Computed values

Zn4AuAgZr6 in I4/mmm by GGA-PBEsol → E_form -0.29 eV atom⁻¹
NiHf in P4/nmm by SOGGA → E_form -0.29 eV atom⁻¹; vs expt.: NiHf (Cmcm): formation enthalpy = -96.7 kJ/mol (by direct synthesis calorimetry)
AgYSrTe3 in Cmcm by r2SCAN+SOC → E_form -1.42 eV atom⁻¹
AlGa3Ba2 in Cm by PBEsol+D3(BJ) (remark: doubtful: it includes the strain energy of another functional's geometry) → E_form -0.45 eV atom⁻¹
MgCdSe2 in P21/m by PET-MAD-S 1.6 (machine-learned potential) → E_form -0.99 eV atom⁻¹
barium titanium selenide in P4mm by GGA-PBEsol → E_form -1.46 eV atom⁻¹
Au2RbCsO4 in Amm2 by GGA-PBEsol → E_form -0.84 eV atom⁻¹
TaHfSe2Te2 in P-3m1 by SCAN+rVV10 → E_form -0.88 eV atom⁻¹